formula  symmetry  case  theory  remark  result  experiment
Cs$_{2}$CO$_{3}$ (dicesium carbonate)  P2$_{1}$/c  -  HSE06+D3  -  V/N 20 Å³ per atom  volume = 21.21 Å³/atom (diffraction)
1T-titanium disulphide  -  -  HSE06+D3  -  lattice parameter along the a axis 3.357 Å; lattice parameter c 5.500 Å  a = 3.407, c = 5.701 Å (hexagonal)
layered perovskite strontium pyroniobate  Cmc2$_{1}$  -  PBE+D3  -  V/N 14 Å³ per atom  volume = 13.58 Å³/atom (diffraction)
Sc3CrO6  R-3  -  r2SCAN  -  spin moment per Cr atom 2.43 μB  -
yttrium hypocarbide electride  -  -  PBEsol  -  magnetic moment 0.1 Bohr magnetons per atom  -
rock-salt LaS  Fm-3m  -  HSEsol  -  transverse optical phonon frequency at the Γ point 274 cm-1  -
CeSi (cerium monosilicide)  Pnma  -  revTPSS  -  spin moment per Ce atom 0.60 μB  -
perovskite potassium trifluoronickelate  Pm$\bar{3}$m  -  AM05  -  spin moment per Ni atom 1.47 μB  ordered moment = 1.9 μB (perovskite, for Ni, neutron diffraction)
α-GeSe  Pnma  -  PBEsol  -  ΔH$_{f}$ -0.2 eV/atom  formation enthalpy = -50.3 kJ/mol, or -0.26066 eV/atom (298.15 K)
Na$_{2}$Ga$_{2}$GeS$_{6}$  Fdd2  -  PBE+D3  -  lattice parameter along the a axis 12.590 Å; cell parameter along the b axis 22.428 Å; lattice parameter c 7.180 Å  a = 12.405, b = 22.73, c = 7.274 Å (single crystal, 293 K, single-crystal X-ray diffraction, on the paper's own axes)
gillespite I (BaFeSi$_{4}$O$_{10}$)  -  -  LAK  -  spin moment per Fe atom 3.50 μB  -
Ti5Ge3  P63/mcm  -  B3LYP  -  lattice parameter along the a axis 7.584 Å; lattice parameter c 5.237 Å  a = 7.537, c = 5.223 Å (Mn5Si3 type, X-ray diffraction)
Li$_{3}$Al$_{2}$  R$\bar{3}$m  -  rVV10  -  ΔH$_{f}$ -0.2 eV/atom  -
dhcp lanthanum metal  -  -  BLYP  -  spin moment per La atom 0.00 μB  -
Cs$_{2}$W$_{3}$O$_{9}$(TeO$_{3}$)  P6$_{3}$  -  revPBE+D3  -  bulk modulus B 49 GPa  -
V5Ge3  I4/mcm  -  r2SCAN  -  ΔH$_{f}$ -0.4 eV/atom  formation enthalpy = -331.8 kJ/mol, or -0.4299 eV/atom (tetragonal, 298 K)
2H-SnS2  P-3m1  -  BEEF-vdW, with its ensemble's spread  -  ΔH$_{f}$ -0.4 eV/atom  formation enthalpy = -153.6 kJ/mol (hexagonal, 298.15 K)
YSAG (yttrium scandium aluminium garnet)  -  -  PBE0  -  ΔH$_{f}$ -3.6 eV/atom  -
Na2In2GeS6  Cc  -  optB88-vdW  -  computed smallest direct band-gap energy E$_{g}$,dir 2.09 eV  band gap = 3.17 eV (powder, 298 K, UV-vis diffuse reflectance)
GdRh$_{2}$Si$_{2}$  I4/mmm  -  HSEsol  in its own antiferromagnetic order  magnetic moment 0.0 Bohr magnetons per atom  -
D022 VAl3  I4/mmm  -  PBE+D3  -  lattice parameter along the a axis 3.718 Å; lattice parameter c 8.195 Å  a = 3.78, c = 8.321 Å (diffraction)
Ca$_{4}$LaO(BO$_{3}$)$_{3}$ (lanthanum calcium oxoborate)  Cm  -  revPBE+D3  -  elastic stiffness constant C$_{33}$ 148 GPa; elastic stiffness constant C$_{44}$ 29.6 GPa; elastic stiffness constant C$_{66}$ 45.3 GPa  -
kosmochlor (NaCrSi$_{2}$O$_{6}$)  -  -  LDA  -  elastic stiffness constant C$_{33}$ 287 GPa; elastic stiffness constant C$_{44}$ 65.9 GPa; elastic stiffness constant C$_{66}$ 102 GPa  -
MoI$_{2}$ (molybdenum(II) iodide)  Cmce  -  PET-OMat (a learned potential that was trained on PBE), at its own relaxed structure and not DFT's  -  V/N 40 Å³ per atom  volume = 34.64 Å³/atom (diffraction)
chalcopyrite copper aluminum selenide  I$\bar{4}$2d  with r2SCAN cell and atomic positions  r2SCAN0  -  computed VBM–CBM gap 3.3 eV  band gap = 2.7 eV (chalcopyrite, 298 K)
K3Mo10O30  C2/m  -  RPBE  -  speed of sound for longitudinal waves 3.99 km/s; shear wave velocity 2.29 km/s; θ$_{D}$ 238 K  K0.30MoO3 (alloy, C2/m): Debye temperature = 320 K (calorimetric, low-temperature specific heat)
rock-salt europium monotelluride  -  -  r2SCAN+D4  -  G (polycrystalline average) 26.0 GPa; isotropic Young's modulus 63.0 GPa; isotropic Poisson's ratio 0.211; elastic stiffness constant C$_{11}$ 98.3 GPa; elastic stiffness constant C$_{12}$ 5.4 GPa; elastic stiffness constant C$_{13}$ 5.4 GPa  C11 = 93.6 GPa (single crystal, 77.6 K, ultrasonic velocities), C12 = 6.7 GPa (single crystal, 77.6 K, ultrasonic velocities)
Na$_{6}$Si$_{3}$OS$_{8}$  P2$_{1}$/c  -  LAK  -  ΔH$_{f}$ -1.4 eV/atom  -
skutterudite cobalt triphosphide  -  -  PBE+D3  -  bulk modulus B 163 GPa  bulk modulus = 152 GPa (skutterudite)
WB$_{4}$ (tungsten tetraboride)  P6$_{3}$/mmc  -  RPBE  -  V/N 8 Å³ per atom  -
Ba2V2Te2O11  P21/m  -  r2SCAN, corrected for spin-orbit coupling  -  ΔH$_{f}$ -2.3 eV/atom  -
KBO$_{2}$ (potassium metaborate)  R$\bar{3}$c  -  PBEsol  -  V/N 14 Å³ per atom  volume = 14.37 Å³/atom (diffraction)